Calculated properties

## FeNi2O6Re (R3, No. 146)
PBE+U results
a: 5.117 angstrom
c-axis lattice parameter: 13.99 angstrom

## IrCo2 (P-3m1), at 20 GPa
GGA-PBEsol results
remark: not the ground state
a: 2.545 angstrom
c-axis lattice parameter: 5.979 angstrom
calculated density: 15.35 g/cm³
avg. NN distance r_NN: 2.416 angstrom
minimum first-shell distance around Ir: 2.538 angstrom
largest Ir–ligand distance in the first coordination shell: 2.545 angstrom

## Al2LaO6Y (P4/mmm, No. 123)
GGA-PBEsol results
a: 5.275 angstrom
c-axis lattice parameter: 3.721 angstrom
calculated density: 6.060 g/cm³
avg. NN distance r_NN: 2.015 angstrom

## L12 MnPt3
GGA-PBE results
a: 3.928 angstrom
calculated density: 17.54 g/cm³
avg. NN distance r_NN: 2.777 angstrom
minimum first-shell distance around Mn: 2.777 angstrom
largest Mn–ligand distance in the first coordination shell: 2.777 angstrom
observed: a = 3.9 Å (diffraction)

## In2N4ScY (Pmm2, No. 25), uniaxially strained by +0.8% along [100]
GGA-PBE results
a: 3.377 angstrom
cell length b: 4.729 angstrom
c-axis lattice parameter: 6.573 angstrom
calculated density: 6.635 g/cm³
avg. NN distance r_NN: 2.323 angstrom
minimum first-shell distance around Sc: 2.271 angstrom

## HfO4Zr (P-4m2, No. 115)
GGA-PBEsol results
a: 3.573 angstrom
c-axis lattice parameter: 5.153 angstrom
calculated density: 8.422 g/cm³
avg. NN distance r_NN: 2.072 angstrom

## Cs2F6Hf (Fm-3m, No. 225), at p = 5 GPa
GGA-PBEsol results
a: 8.569 angstrom
calculated density: 5.894 g/cm³
avg. NN distance r_NN: 2.216 angstrom
⟨d_NN⟩ (Hf site, 6-fold coordination): 1.982 angstrom

## W4S5Te3 (Pm), at 4 GPa
PBE+D3(BJ) results
a: 5.585 angstrom
cell length b: 3.234 angstrom
c-axis lattice parameter: 12.43 angstrom
calculated density: 9.451 g/cm³
avg. NN distance r_NN: 2.476 angstrom
minimum first-shell distance around W: 2.383 angstrom

## Cl2Ni, two-dimensional crystal
GGA-PBEsol results
a: 3.416 angstrom
avg. NN distance r_NN: 2.355 angstrom
thickness between the outermost atoms: 2.574 angstrom

## AsGa2P (Pm, No. 6)
LDA results
a: 6.736 angstrom
cell length b: 3.892 angstrom
c-axis lattice parameter: 9.530 angstrom
calculated density: 4.892 g/cm³
avg. NN distance r_NN: 2.364 angstrom
angle between the a and c axes of the conventional cell: 90.02 deg

## AsCrP4 (Pna21, No. 33)
GGA-PBE results
a: 9.980 angstrom
cell length b: 5.692 angstrom
c-axis lattice parameter: 6.874 angstrom

## Co2NbNi (P4/mmm, No. 123)
r²SCAN results
a: 3.662 angstrom
c-axis lattice parameter: 3.541 angstrom
calculated density: 9.424 g/cm³
avg. NN distance r_NN: 2.547 angstrom

## YSc5N6 (P-3m1)
LDA results
a: 3.178 angstrom
c-axis lattice parameter: 15.57 angstrom
calculated density: 4.848 g/cm³
avg. NN distance r_NN: 2.239 angstrom

## Co3Fe2Pt (Cmmm, No. 65)
GGA-PBEsol results
a: 4.104 angstrom
cell length b: 12.17 angstrom
c-axis lattice parameter: 2.806 angstrom
calculated density: 11.46 g/cm³
avg. NN distance r_NN: 2.412 angstrom
minimum first-shell distance around Pt: 2.486 angstrom

## Se2TaTe2W (P3m1, No. 156)
PBE+D3(BJ) results
a: 3.427 angstrom
c-axis lattice parameter: 26.53 angstrom
calculated density: 9.571 g/cm³
avg. NN distance r_NN: 2.647 angstrom
minimum first-shell distance around W: 2.553 angstrom
largest W–ligand distance in the first coordination shell: 2.720 angstrom

## InAl6P5As2 (Imm2)
GGA-PBEsol results
a: 3.948 angstrom
cell length b: 3.955 angstrom
c-axis lattice parameter: 39.07 angstrom
calculated density: 3.165 g/cm³
avg. NN distance r_NN: 2.401 angstrom